DFT results

When TlBiS2 (space group R-3m, No. 166) (under uniaxial strain of -3.6% in the [11-20] direction) is calculated with PW91 (remark: doubtful: the gap is so narrow that the bands may be crossed or inverted), the calculated smallest valence-to-conduction band gap at the same k-point is 0.292 eV. In experiments on unstrained TlBiS2 (R-3m), the band gap is 0.4 eV.
When BaSrHfTiO6 (space group Pmm2, No. 25) is calculated with DFT-LDA, the longest center-to-vertex distance in the Hf coordination polyhedron is 2.047 Å.
When Ca5CdO6 (space group Cm) is calculated with MACE-MPA-0 (machine-learned potential), the bulk elastic modulus is 80 GPa.
When SbBN2 (space group C2/m, No. 12) is calculated with DFT (r2SCAN) (remark: doubtful: it includes the strain energy of another functional's geometry), the formation enthalpy is -0.03 eV per atom.
We ran PET-MAD-S 1.6 (machine-learned potential) on Zn2SSe (space group F-43m, No. 216) and found that its formation enthalpy is -0.94 eV per atom.
We ran DFT (r2SCAN) on a nanosheet of NiSe (ε_biax = +4% in plane) and found that its D(E) averaged from about 0.2 eV below to about 0.2 eV above E_F is 1.021 states/eV per atom.
We ran DFT (PBE) on FePd2Ge2 (space group Pmma, No. 51) and found that its magnetic moment per atom is 0.00 μ_B/atom.
We ran DFT (r2SCAN) on Sr2SeSO2 (space group Cc, No. 9) and found that its harmonic average of the effective mass of holes over crystal directions is 1.381 m0.
We ran DFT (r2SCAN) on beta-quartz SiO2 (under uniaxial strain of +1.5% in the [1-100] direction) and found that its total energy per atom referenced to zero strain is 1.251 meV/atom and its longitudinal stress in uniaxial tension (+) or compression (−) is 2.063 GPa.
When TiTaSiGe (space group Pmm2, No. 25) (under uniaxial strain of +2% in the [010] direction) is calculated with DFT (r2SCAN), the longest center-to-vertex distance in the Si coordination polyhedron is 2.711 Å and the average strain perpendicular to the loading direction is -0.687 %.
We ran PET-OMat-S (machine-learned potential) on WFePtNi (space group P4mm, No. 99) and found that its lowest optical-branch frequency at the BZ center (negative for an imaginary mode) is 97.65 cm^-1.
When YAlO3 (space group C2/m, No. 12) is calculated with DFT (PBE), the formation enthalpy is -3.14 eV per atom. Measurements on YAlO3 (perovskite, Pnma) find a formation enthalpy of -1813.4 kJ/mol (298 K).
When In4Sb3N (space group P-43m, No. 215) is calculated with DFT (PBEsol), the D(E) averaged from about 0.2 eV below to about 0.2 eV above E_F is 0.397 states/eV per atom.
When Ni4Ta4Ge7 (space group I4/mmm, No. 139) is calculated with DFT (PBE), the largest atomic spin magnetic moment is 0.000 μB.
We ran DFT (PBE) on GeSi3 (space group Pm, No. 6) (biaxially strained by -4.5% in the (001) plane) and found that its cell volume per atom is 19.8 Å³ per atom.
We ran MACE-MPA-0 (machine-learned potential) on hexagonal NiS (biaxially strained by +2% in the (0001) plane, cell otherwise fixed) (remark: without LO-TO splitting) and found that its highest optical phonon frequency at Γ is 249 cm^-1. When unstrained NiS (R3m) is measured, the highest zone-centre phonon is 370 cm⁻¹ (Raman).
We ran PW91 on Al (space group I4/mmm, No. 139) (remark: doubtful: it includes the strain energy of another functional's geometry) and found that its energy relative to fcc is 66.58 meV/atom.
When Pt2Pd2GeSi (space group Cm, No. 8) is calculated with DFT (r2SCAN), the formation enthalpy is -0.58 eV per atom.
We ran DFT (PBE) on w-BN (space group P63mc) and found that its calculated energy gap is 5.31 eV. Experiment gives BN (phase not stated) a band gap of 6.4 eV (300 K, indirect).
We ran PET-OMAD-S (machine-learned potential) on AlBAs2 (space group R3m) and found that its cell volume per atom is 18.2 Å³ per atom.
When MoNiSi (space group F-43m, No. 216) is calculated with DFT (r2SCAN), the D(E) averaged from about 0.2 eV below to about 0.2 eV above E_F is 0.480 states/eV per atom, the average v_F is 1.965 10⁵ m/s, the DOS spin polarization near E_F is 31.30 % and the largest atomic spin magnetic moment is 1.274 μB.
When Ti (space group Fm-3m) is calculated with EAM (force field), the cell volume per atom is 17.9 Å³ per atom. Experimentally, Ti (P63/mmc) has a volume of 17.64 Å³/atom (diffraction).
When TaN (space group P-62m, No. 189) is calculated with PET-OMat-S (machine-learned potential), the cell volume per atom is 11.6 Å³ per atom. In experiments on it, the volume is 11.34 Å³/atom (diffraction).
We ran LAK on a nanosheet of Sb2SeTe2 (ε_biax = -3% in plane) and found that its calculated energy gap is 0.95 eV.
We ran RPBE on zinc blende GaP (space group F-43m, No. 216) and found that its cell volume per atom is 21.4 Å³ per atom. Experiment gives it a volume of 20.24 Å³/atom (diffraction).
When MgZnO2 (space group P-4m2) (+2% biaxial strain in the (001) plane, other dimensions held) is calculated with GW (G0W0 from PBE), the calculated smallest valence-to-conduction band gap at the same k-point is 3.396 eV. Experimentally, MgZnO2 (alloy, P63mc) has a band gap of 4.5 eV (film).
We ran DFT (PBE) on NbSi2O6 (space group C222) and found that its bulk elastic modulus is 86 GPa.
When WMoS2Se2 (space group Pm, No. 6) (biaxially strained by +3% in the (001) plane) is calculated with r2SCAN+D3(BJ) (remark: doubtful), the electron effective mass is 0.53 m0.
When zinc blende InP (space group F-43m, No. 216) (under uniaxial strain of +0.8% in the [001] direction) is calculated with DFT (PBEsol), the cell volume per atom is 25.5 Å³ per atom. In experiments on unstrained InP (F-43m), the volume is 25.27 Å³/atom (diffraction).
When C5Ge2Si5 (space group Pmm2, No. 25) is calculated with PET-MAD-S 1.6 (machine-learned potential) (remark: without LO-TO splitting), the highest optical phonon frequency at Γ is 879 cm^-1.
When NaLaRu2O6 (space group Amm2, No. 38) (biaxially strained by +3% in the (001) plane) is calculated with DFT (PBEsol), the magnetic moment per atom is 0.10 μ_B/atom.
We ran vdW-DF-cx on 2H-WSe2 (under uniaxial strain of -1.6% in the [1-100] direction) and found that its lowest optical-branch frequency at the BZ center (negative for an imaginary mode) is 20.97 cm^-1.